Calculations on Au$_{4}$NiFe$_{3}$ (#10) with LDA (VWN) yield an average DOS within approximately ±0.4 eV of the Fermi level of 0.918 states/eV per atom, a near-E$_{F}$ spin polarization of -58.51 % and a max. atomic spin moment m$_{s}$ of 2.728 μ_B.

With PET-OMat-S (machine-learned potential), we obtain for the (111) surface of Ge (germanium) (9.8 Å film with H-terminated surfaces) a surface energy γ relative to the bulk crystal and gas-phase H$_{2}$ of 0.223 J/m².

With LAK, we obtain for the point defect Si$_{Bi}$ in In$_{2}$GaP$_{2}$Bi (#156) (1 out of 4) (remark: doubtful: it includes the strain energy of another functional's geometry) a ΔE$_{sub}$ of 0.0 eV.

Calculations on the (110) zinc-blende ZnS surface (#216) (5.8 Å thin film) with PBEsol+D3 yield a surface formation energy of 0.9 J/m².

With PET-OMAD-S (machine-learned potential), we obtain for the point defect Bi$_{Si}$ in Ni$_{4}$GeSi (#31) (1 out of 4) a ΔE$_{sub}$ of 3.1 eV.

With DFT-PBEsol, we obtain for the (11$\bar{2}$0) Al$_{2}$InAs$_{3}$ surface (#156) (4.1 Å thin film) an electron affinity of 3.7 eV.

Calculations on HfPdO$_{3}$ (#148) with PET-OMat-S (machine-learned potential) yield a V/N of 13 Å^3/atom.

Calculations on the point defect Ga$_{Si}$ in beta-silicon nitride (8.33% Ga doping) with hybrid DFT (HSE06) (remark: doubtful: the moment doesn't fit the electron count, so bands are partly filled on this k-mesh) yield a calculated largest gap near E$_{F}$ of 5.004 eV, a calculated HOMO-LUMO gap of 0.000 eV, a net spin magnetisation per cell of 0.500 μ_B and a max. atomic spin moment m$_{s}$ of 0.241 μ_B. Experiment gives undoped Si3N4 (amorphous) a band gap of 5.0 eV (298 K).

With DFT-PBE, we obtain for the neutral point defect V$_{Al}$ in zinc-blende aluminum phosphide (#216) (calculated in a cell of 54 atoms) (remark: doubtful: the moment doesn't fit the electron count, so bands are partly filled on this k-mesh) a net spin magnetisation per cell of 1.25 μ_B and a max. atomic spin moment m$_{s}$ of 0.098 μ_B.

With PET-OMat-S (machine-learned potential), we obtain for the (010) VTiHfN$_{3}$ surface (#44) (6.5 Å thin film) a surface formation energy of 1.1 J/m².

Calculations on Al$_{2}$BN$_{3}$ (#38) with PET-MAD-S 1.6 (machine-learned potential) (remark: doubtful: it includes the strain energy of another functional's geometry) yield an excess enthalpy over a mechanical mixture of P$\bar{6}$m2 BN and P$\bar{6}$m2 AlN of 108.9 meV per atom.

Calculations on Ag$_{3}$CuRu$_{4}$ (#166) with DFT-PBEsol yield a theoretical density of 11.50 g/cm³, a mean distance to the closest neighbouring atom of 2.683 Å, a lattice parameter a of 5.366 Å, a length of lattice vector c of 13.75 Å, a Cu–neighbour distance averaged over the 12 closest atoms of 2.724 Å and an Ag–neighbour distance averaged over the 12 closest atoms of 2.724 Å.

Calculations on W$_{3}$Ta (#225) with DFT-PBE yield a theoretical density of 18.37 g/cm³, a mean distance to the closest neighbouring atom of 2.781 Å, a lattice parameter a of 6.422 Å, a Ta–neighbour distance averaged over the 8 closest atoms of 2.781 Å and a W–neighbour distance averaged over the 8 closest atoms of 2.781 Å.

Calculations on the (110) NiCoGeSi surface (#99) (8.9 Å thin film) with DFT (LDA) yield a mean distance to the closest neighbouring atom of 2.298 Å, a slab thickness between the outermost nuclei of 6.768 Å and a min. internuclear distance of 2.206 Å.

Calculations on Ca$_{4}$I$_{5}$Br$_{3}$ (#8) with HSE06@PBE yield a calculated band-gap energy of 4.8 eV.

With DFT (LDA), we obtain for hcp zinc an average DOS within approximately ±0.4 eV of the Fermi level of 0.209 states/eV per atom.

Calculations on Cd$_{3}$S$_{2}$Se (#119) with Stillinger-Weber (force field) yield a V/N of 26 Å^3/atom.

With DFT-PBEsol, we obtain for GaInSb$_{2}$ (#156) (remark: doubtful: the k-mesh, or the interpolation on it, may be too coarse) a C$_{44}$ of 19.53 GPa, a Poisson's ratio (Voigt–Reuss–Hill average) of 0.280, a polycrystalline P-wave velocity of 3.704 km s⁻¹, a transverse sound velocity v$_{t}$ of the polycrystalline aggregate of 2.046 km s⁻¹ and a Debye characteristic temperature from elastic data of 214.9 K.

Calculations on Si$_{3}$Ge (#9) with GFN1-xTB (tight binding) yield an average DOS within approximately ±0.4 eV of the Fermi level of 0.183 states/eV per atom and an alloy formation energy referenced to the Ia$\bar{3}$ phases of silicon and germanium of -75.52 meV per atom.

Calculations on the (110) half-Heusler SnAuLu surface (11.6 Å thin film) with r2SCAN+D3(BJ) yield a vacuum work function of 4.1 eV.

Calculations on the (11$\bar{2}$0) surface of SnC (tin carbide) (#156) (3.5 Å thin film) with DFT-PBEsol yield a mean distance to the closest neighbouring atom of 1.845 Å, a slab thickness between the outermost nuclei of 2.573 Å and a min. internuclear distance of 1.274 Å.

Calculations on the (110) MnNbN surface (#109) (6.0 Å thin film) with DFT-PBE yield a net magnetic moment μ of 0.7 μB per atom.

Calculations on molysite (ferric chloride) with r2SCAN+rVV10 (remark: not the ground state) yield a max. atomic spin moment m$_{s}$ of 3.992 μ_B. Experiment gives it an ordered moment of 4.3 μB (for Fe, 4.2 K, neutron diffraction).

With PBE0@PBE, we obtain for the (110) surface of InP (indium phosphide) (8.4 Å thin film) an electron affinity of 3.5 eV. In the lab, the (110) surface of InP (F-43m) shows an electron affinity of 4.4 eV ((110) face, derived from the photoelectric threshold).

With WC, we obtain for the (110) surface of ZnTe (zinc telluride) (6.5 Å thin film) an ionisation energy of 5.3 eV. In experiments on it, the ionisation energy is 5.76 eV ((110) face).

Calculations on a (010) surface slab of SnO$_{2}$ (tin dioxide) (~12 Å thick) with DFT-PBE yield a calculated band-gap energy of 0.9 eV.

Calculations on the point defect P$_{S}$ (site 3 of 3) in Sn$_{2}$S$_{3}$Se (#156) (1 out of 12) with PBE+D3(BJ) yield a lattice parameter a of 3.747 Å, a length of lattice vector c of 11.15 Å, an average distance from the impurity site to the 3 nearest atoms of 2.604 Å and a per-atom volume change ΔV/V$_{0}$ of -2.815 %.

Calculations on the (100) surface of B19 TiPt (Pmma) (9.1 Å film) with DFT (r2SCAN) (remark: doubtful: the cells may differ in a second way, such as a distortion that only some of them made, so their differences needn't come from the stated change) yield an average DOS within approximately ±0.2 eV of the Fermi level of 1.099 states/eV per atom.

With hybrid DFT (HSE06), we obtain for Si substituting for P in a sheet of P (1 in 32) an electron affinity of 4.6 eV.

Calculations on Pb substituting for Zr in ZrTiN2 (R-3m) (25% Pb) with DFT (LDA) yield a lattice parameter a of 3.120 Å, a length of lattice vector c of 15.51 Å, an average distance from the impurity site to the 6 nearest atoms of 2.392 Å and a per-atom volume change ΔV/V$_{0}$ of 5.339 %.

Calculations on WMoSe$_{6}$ (#103) with DFT (LDA) (remark: doubtful: it includes the strain energy of another functional's geometry) yield a formation energy from the elements of -0.1 eV atom⁻¹.

Calculations on the neutral point defect H$_{i}$ in strontium carbide-I (supercell of 24 atoms, under carbon-rich conditions) with DFT-PBE yield an energy of formation of 0.6 eV.